Simulation summary

1. RbAg$_{3}$Te$_{2}$ (C2/m), (001)-oriented surface, atoms: as cut: r2SCAN+rVV10 semilocal ionisation potential IP = E$_{vac}$ − E$_{V}$ 2.03 eV, electron affinity (semilocal DFT) 1.41 eV
2. Sb$_{8}$Se$_{3}$S$_{9}$ (P$\bar{1}$), (001)-oriented surface, atoms: as cut: r2SCAN+rVV10 semilocal ionisation potential IP = E$_{vac}$ − E$_{V}$ 5.40 eV, electron affinity (semilocal DFT) 4.11 eV
3. TiV$_{2}$O$_{4}$ (Fd$\bar{3}$m), (310)-oriented surface: r2SCAN+rVV10 semilocal ionisation potential IP = E$_{vac}$ − E$_{V}$ 3.65 eV, electron affinity (semilocal DFT) 2.83 eV
4. LaAg(CO3)2 (Pmc21), (110) surface: r2SCAN+rVV10 semilocal ionisation potential IP = E$_{vac}$ − E$_{V}$ 4.03 eV, electron affinity (semilocal DFT) 1.18 eV
5. MgZn$_{4}$Te$_{5}$ (I$\bar{4}$), (312)-oriented surface, atoms: as cut: r2SCAN+rVV10 semilocal ionisation potential IP = E$_{vac}$ − E$_{V}$ 5.13 eV, electron affinity (semilocal DFT) 3.07 eV
6. olivine-type Cd2GeO4 (Pnma), (100) surface, atoms: as cut: DFT-r2SCAN semilocal ionisation potential IP = E$_{vac}$ − E$_{V}$ 4.97 eV, electron affinity (semilocal DFT) 3.22 eV
7. BaZn$_{2}$O$_{3}$ (Cmc2$_{1}$), (110)-oriented surface: r2SCAN+rVV10 (remark: about 0.8 eV more on a face of like energy) semilocal ionisation potential IP = E$_{vac}$ − E$_{V}$ 4.15 eV, electron affinity (semilocal DFT) 1.77 eV
8. calcium thiocyanate (C2/c), (100)-oriented surface: DFT-r2SCAN semilocal ionisation potential IP = E$_{vac}$ − E$_{V}$ 6.80 eV
9. yttrium oxytelluride (I4/mmm), (100)-oriented surface, atoms: as cut: r2SCAN+rVV10 semilocal ionisation potential IP = E$_{vac}$ − E$_{V}$ 4.48 eV, electron affinity (semilocal DFT) 3.05 eV
10. CsSmCdTe$_{3}$ (Cmcm), (010)-oriented surface: r2SCAN+D3 (remark: 4f levels left out) semilocal ionisation potential IP = E$_{vac}$ − E$_{V}$ 2.93 eV, electron affinity (semilocal DFT) 1.10 eV
11. Li3PS4 (Pmn21), (010) surface: r2SCAN+rVV10 semilocal ionisation potential IP = E$_{vac}$ − E$_{V}$ 6.27 eV, electron affinity (semilocal DFT) 3.16 eV
12. 8H-ZnS (P63mc), (11-20) surface, atoms: as cut: r2SCAN+rVV10 semilocal ionisation potential IP = E$_{vac}$ − E$_{V}$ 5.57 eV, electron affinity (semilocal DFT) 2.85 eV; vs observed: ZnS (phase not stated): ionisation energy 7.5 eV (photothreshold); ZnS (zincblende, F-43m): electron affinity 3.9 eV
13. Hg2CdZnS4 (I-42m), (102) surface: r2SCAN+rVV10 semilocal ionisation potential IP = E$_{vac}$ − E$_{V}$ 6.00 eV, electron affinity (semilocal DFT) 5.25 eV
14. SbAsSe$_{3}$ (P2$_{1}$/c), (010)-oriented surface: DFT-r2SCAN semilocal ionisation potential IP = E$_{vac}$ − E$_{V}$ 5.51 eV, electron affinity (semilocal DFT) 3.91 eV
15. ilmenite potassium metaantimonate, (0001)-oriented surface: DFT-r2SCAN semilocal ionisation potential IP = E$_{vac}$ − E$_{V}$ 4.16 eV, electron affinity (semilocal DFT) 0.57 eV
16. HgCdSe$_{2}$ (P$\bar{4}$m2), (100)-oriented surface: r2SCAN+rVV10 (remark: a learned potential puts a cut that couldn't be used 0.10 J/m² lower) semilocal ionisation potential IP = E$_{vac}$ − E$_{V}$ 5.67 eV, electron affinity (semilocal DFT) 5.54 eV
17. MgNbO$_{4}$ (P$\bar{1}$), (110)-oriented surface: r2SCAN+rVV10 semilocal ionisation potential IP = E$_{vac}$ − E$_{V}$ 6.43 eV, electron affinity (semilocal DFT) 2.94 eV
18. indium gallium zinc oxide (P2$_{1}$/m), (010)-oriented surface: r2SCAN+rVV10 semilocal ionisation potential IP = E$_{vac}$ − E$_{V}$ 5.79 eV, electron affinity (semilocal DFT) 4.13 eV
19. CaLaMgTaO$_{6}$ (Pc), (10$\bar{1}$)-oriented surface, against: GaAs: r2SCAN+rVV10 semilocal ionisation potential IP = E$_{vac}$ − E$_{V}$ 6.59 eV, electron affinity (semilocal DFT) 1.89 eV
20. BeZnSi2As4 (I-4), (110) surface: DFT-r2SCAN semilocal ionisation potential IP = E$_{vac}$ − E$_{V}$ 5.33 eV, electron affinity (semilocal DFT) 3.90 eV
21. Ca$_{3}$Al$_{3}$N$_{5}$ (P$\bar{1}$), (010)-oriented surface: r2SCAN+rVV10 semilocal ionisation potential IP = E$_{vac}$ − E$_{V}$ 4.22 eV, electron affinity (semilocal DFT) 1.05 eV
22. orthorhombic calcium tin oxide, (010)-oriented surface: DFT-r2SCAN (remark: from the mean of two faces 1.5 eV apart; about 1.3 eV more on a face of like energy) semilocal ionisation potential IP = E$_{vac}$ − E$_{V}$ 5.96 eV, electron affinity (semilocal DFT) 2.71 eV; vs observed: CaSnO3 (Pnma): ionisation energy 8.305 eV (film, 12 nm, in situ UPS)
23. CdBe$_{4}$Te$_{5}$ (I$\bar{4}$), (132)-oriented surface: r2SCAN+rVV10 semilocal ionisation potential IP = E$_{vac}$ − E$_{V}$ 5.47 eV, electron affinity (semilocal DFT) 3.00 eV
24. GaGeTe (R-3m), (0001) surface: r2SCAN+rVV10 semilocal ionisation potential IP = E$_{vac}$ − E$_{V}$ 4.54 eV, electron affinity (semilocal DFT) 4.01 eV